ordered Ga0.5Al0.5N [R-3m, #166]
functional: LDA
arithmetic mean of the Voigt and Reuss shear moduli: 189.6 GPa
isotropic Young's modulus in the Voigt–Reuss–Hill (VRH) scheme: 456.4 GPa
C11: 567.8 GPa
C12: 123.8 GPa
C13: 76.97 GPa

Cd5ZnSSe5 [Pm, #6]
functional: SevenNet-l3i5 (machine-learned potential)
arithmetic mean of the Voigt and Reuss shear moduli: 15.19 GPa
isotropic Young's modulus in the Voigt–Reuss–Hill (VRH) scheme: 41.14 GPa
isotropic Poisson ratio (VRH): 0.354
longitudinal acoustic velocity (polycrystalline average): 3.600 km s⁻¹
polycrystalline shear wave velocity: 1.712 km s⁻¹
elastic Debye temperature θD: 188.5 K

SnS [Fm-3m, #225], same cell size and shape as SnSe
functional: PBE
arithmetic mean of the Voigt and Reuss shear moduli: 24.99 GPa
isotropic Young's modulus in the Voigt–Reuss–Hill (VRH) scheme: 59.91 GPa
C11: 78.30 GPa
C12: 10.55 GPa
C44: 20.35 GPa
isotropic Poisson ratio (VRH): 0.199
observed: SnS (Pnma): shear modulus = 23.1 GPa (at room temperature, from the speeds of sound, on a sintered polycrystal); unstrained SnS (Pnma): Young's modulus = 39.6 GPa (ultrasonic pulse echo), Poisson's ratio = 0.251 (polycrystal, 97% dense, ultrasonic longitudinal and transverse speeds)

zinc-blende SiGe [F-43m]
functional: Tersoff (force field)
arithmetic mean of the Voigt and Reuss shear moduli: 56.96 GPa
isotropic Young's modulus in the Voigt–Reuss–Hill (VRH) scheme: 140.1 GPa
relative total energy (Imm2 phase taken as zero): 2.63 meV per atom

La5YO9 [P3m1, #156]
functional: MACE-MPA-0+D3(BJ) (machine-learned potential)
arithmetic mean of the Voigt and Reuss shear moduli: 33.98 GPa
isotropic Young's modulus in the Voigt–Reuss–Hill (VRH) scheme: 92.86 GPa
C11: 192.2 GPa
C12: 125.6 GPa
C13: 81.97 GPa
C33: 127.0 GPa

SrAl2NbO6 [P-3m1, #164]
functional: MACE-MPA-0 (machine-learned potential)
arithmetic mean of the Voigt and Reuss shear moduli: 53.18 GPa
isotropic Young's modulus in the Voigt–Reuss–Hill (VRH) scheme: 141.9 GPa
C11: 163.6 GPa
C12: 105.0 GPa
C13: 129.5 GPa
C33: 306.6 GPa

β-Co
functional: EAM (force field)
arithmetic mean of the Voigt and Reuss shear moduli: 59.92 GPa
isotropic Young's modulus in the Voigt–Reuss–Hill (VRH) scheme: 161.4 GPa
C11: 213.5 GPa
C12: 157.4 GPa
C44: 99.08 GPa
isotropic Poisson ratio (VRH): 0.347
observed: Young's modulus = 199.7 GPa (β (fcc), 298 K), C11 = 225 GPa (298 K), C12 = 160 GPa (298 K), C44 = 92 GPa (298 K), Poisson's ratio = 0.337 (β (fcc), 298 K); Co (P63/mmc): shear modulus = 79.3 GPa

wurtzite AlSb
functional: PET-OMAD-S+D3(BJ) (machine-learned potential)
arithmetic mean of the Voigt and Reuss shear moduli: 27.51 GPa
isotropic Young's modulus in the Voigt–Reuss–Hill (VRH) scheme: 70.65 GPa
C11: 94.76 GPa
C12: 39.68 GPa
C13: 29.59 GPa
C33: 103.9 GPa
observed: AlSb (zincblende, F-43m): shear modulus = 31.1 GPa (isotropic polycrystal average), Young's modulus = 79.4 GPa (isotropic polycrystal average)

In4Al2P3As3 [Pmm2, #25]
functional: PET-OMat-S (machine-learned potential)
arithmetic mean of the Voigt and Reuss shear moduli: 32.25 GPa
isotropic Young's modulus in the Voigt–Reuss–Hill (VRH) scheme: 81.97 GPa

In2CN [R-3m]
functional: PET-OMat-S (machine-learned potential)
arithmetic mean of the Voigt and Reuss shear moduli: 73.66 GPa
isotropic Young's modulus in the Voigt–Reuss–Hill (VRH) scheme: 187.2 GPa
C11: 242.4 GPa
C12: 94.77 GPa
C13: 77.41 GPa
C33: 242.6 GPa

Ir3Ni5 [Cmm2, #35]
functional: PET-OMat-S (machine-learned potential)
arithmetic mean of the Voigt and Reuss shear moduli: 108.5 GPa
isotropic Young's modulus in the Voigt–Reuss–Hill (VRH) scheme: 283.4 GPa
isotropic Poisson ratio (VRH): 0.306
longitudinal acoustic velocity (polycrystalline average): 5.146 km s⁻¹
polycrystalline shear wave velocity: 2.722 km s⁻¹
elastic Debye temperature θD: 392.1 K

CsCl-type CoSi [Pm-3m]
functional: CHGNet 0.3.0 (machine-learned potential)
remark: doubtful: the cell is unstable against strain in DFT
arithmetic mean of the Voigt and Reuss shear moduli: 68.00 GPa
isotropic Young's modulus in the Voigt–Reuss–Hill (VRH) scheme: 192.6 GPa
C11: 483.8 GPa
C12: 330.5 GPa
C44: 62.78 GPa
isotropic Poisson ratio (VRH): 0.416

Mo2PtAg [Pmm2, #25]
functional: PET-OMat-S (machine-learned potential)
arithmetic mean of the Voigt and Reuss shear moduli: 63.44 GPa
isotropic Young's modulus in the Voigt–Reuss–Hill (VRH) scheme: 173.2 GPa

RbBr2F [P4/mmm, #123]
functional: PET-MAD-S 1.6 (machine-learned potential)
arithmetic mean of the Voigt and Reuss shear moduli: 5.69 GPa
isotropic Young's modulus in the Voigt–Reuss–Hill (VRH) scheme: 15.63 GPa
C11: 29.85 GPa
C12: 9.63 GPa
C13: 8.19 GPa
C33: 95.46 GPa

Sn4SSeTe2 [P2/m, #10]
functional: PBE
remark: doubtful
arithmetic mean of the Voigt and Reuss shear moduli: 27.93 GPa
isotropic Young's modulus in the Voigt–Reuss–Hill (VRH) scheme: 69.63 GPa
isotropic Poisson ratio (VRH): 0.247
longitudinal acoustic velocity (polycrystalline average): 3.740 km s⁻¹
polycrystalline shear wave velocity: 2.169 km s⁻¹
elastic Debye temperature θD: 232.2 K

PtPdFe2 [C2/m]
functional: EAM (force field)
arithmetic mean of the Voigt and Reuss shear moduli: 53.48 GPa
isotropic Young's modulus in the Voigt–Reuss–Hill (VRH) scheme: 146.6 GPa
isotropic Poisson ratio (VRH): 0.371
longitudinal acoustic velocity (polycrystalline average): 4.422 km s⁻¹
polycrystalline shear wave velocity: 2.003 km s⁻¹
elastic Debye temperature θD: 286.9 K